crystal; space group; case; functional; cell volume per atom [A^3/atom]; observed
B1 ZrN; -; -; r²SCAN; 12.1; volume = 11.99 Å³/atom (diffraction)
ZrMoRu2N2; P4mm; at 8 GPa; DFT-LDA; 11.9; -
PbB2GeO6; R-3, rhombohedral; (0001)-plane biaxial strain: -3%; GGA-PBEsol; 10.8; -
WTiO4; Cmmm; -; DFT-LDA; 10.5; -
matlockite-type BaFCl; P4/nmm; -; GGA-PBE; 23.9; volume = 23.25 Å³/atom (diffraction)
Sc3B5As8; Pm, monoclinic; -; GGA-PBE; 17.8; -
ZnGeN2; R3m, rhombohedral; uniaxial strain ε = -1% along [0001]; GGA-PBE; 12.0; unstrained ZnGeN2 (Pna21): volume = 11.40 Å³/atom (diffraction)
CaGa2ZrO6; R32; -; MACE-MPA-0 (machine-learned potential); 11.1; -
ScGaAl2S6; R3; -; PET-MAD-S 1.6 (machine-learned potential); 18.5; -
TaWGe4; Cmmm, orthorhombic; -; GGA-PBEsol; 15.4; -
Sr2AsVO6; P4/mmm, tetragonal; -; MACE-MPA-0 (machine-learned potential); 12.2; -
Pb2TiSnO6; P4/mmm, tetragonal; -; GGA-PBE; 13.2; -